First-principles data

| Formula | Symmetry | System | Method | Remark | Result | experimental value |
|---|---|---|---|---|---|---|
| monoclinic TiSnSe<sub>4</sub> | P2<sub>1</sub>/m, No. 11 | - | DFT-LDA | - | N(E) within ~0.4 eV of E<sub>F</sub> 0.311 states/eV per atom | - |
| tetragonal HfZrC<sub>2</sub> | P4/mmm, No. 123 | - | GGA-PBEsol | - | N(E) within ~0.2 eV of E<sub>F</sub> 0.142 states/eV per atom | - |
| L10 NiPt | P4/mmm | (110) surface, 11.4 Å film | GGA-PBEsol | - | mean nearest-neighbour (NN) spacing 2.570 Å; film thickness t from the outermost nuclear positions 9.442 Å; minimum nearest-neighbour distance 2.539 Å | - |
| trigonal CdZnO<sub>2</sub> | P3m1, No. 156 | - | GGA-PBEsol | - | a-axis length 3.384 Å; c 11.25 Å | - |
| orthorhombic TiTaGe<sub>2</sub> | Amm2, No. 38 | (010)-oriented surface, 6.0 Å thick film | GGA-PBE | doubtful: it includes the strain energy of another functional's geometry | surface energy σ 1.6 J m-2 | - |
| tetragonal CdHgTe<sub>2</sub> | P-4m2, No. 115 | - | PET-MAD-S 1.6 (machine-learned potential) | - | Θ<sub>D</sub> (elastic) 119.7 K | - |
| In2GaAl2P5 | Cm | (010) surface, 8.0 Å film | HSE06@PBE | - | calculated VBM–CBM gap 2.1 eV | - |
| zinc-blende AlP | F-43m | (110) surface, 5.8 Å film | GGA-PBE | - | calculated direct gap E<sub>g</sub>,dir 0.559 eV | bulk AlP (F-43m): smallest direct gap 3.62 eV |
| WN2 | Fd-3m | C substituting for N, 1 in 16 | GGA-PBE | - | a-axis length 8.602 Å; average distance from the impurity site to the 2 nearest atoms 1.927 Å; atomic volume change ΔΩ/Ω<sub>0</sub> 0.933 % | - |
| trigonal SnSiGe<sub>2</sub> | P3m1, No. 156 | Sb<sub>Sn</sub>, 25% Sb-doped | AM05 | doubtful | N(E) within ~0.4 eV of E<sub>F</sub> 0.237 states/eV per atom | - |
| rhombohedral bismuth triiodide | - | two-dimensional crystal, 3-layer slab | PBE+D3(BJ) | - | calculated direct gap E<sub>g</sub>,dir 2.421 eV | bulk BiI3 (R-3): smallest direct gap 1.96 eV (single crystal, spectroscopic ellipsometry) |
| orthorhombic Ti<sub>2</sub>CoNiSi<sub>2</sub> | Pmn2<sub>1</sub>, No. 31 | (100)-oriented surface, 5.5 Å thick film | GGA-PBE | - | mean nearest-neighbour (NN) spacing 2.376 Å; film thickness t from the outermost nuclear positions 4.011 Å; minimum nearest-neighbour distance 2.284 Å | - |
| Ge2STe | Pm | under +0.8% of biaxial strain in the (001) plane (on the ordered crystal's own axes) | GGA-PBE | - | calculated max. energy gap near E<sub>F</sub> 0.269 eV; calculated HOMO-LUMO energy gap ΔE<sub>HL</sub> 0.269 eV | - |
| monoclinic WSeS (tungsten sulfoselenide) | C2/m, No. 12 | two-dimensional crystal, layer count 1 | HSE06@PBE | - | ionization potential 5.6 eV | - |
| Sn<sub>2</sub>Ge<sub>2</sub>TeSe<sub>7</sub> | - | two-dimensional crystal | DFT-LDA | doubtful: it includes the strain energy of another functional's geometry | enthalpy of formation -0.1 eV per atom | - |
| hcp ruthenium | - | (10-10)-oriented surface, 4.7 Å thick film | r²SCAN | - | workfunction 4.9 eV | work function 4.6 eV (single crystal, (10-10) face, recommended from several methods) |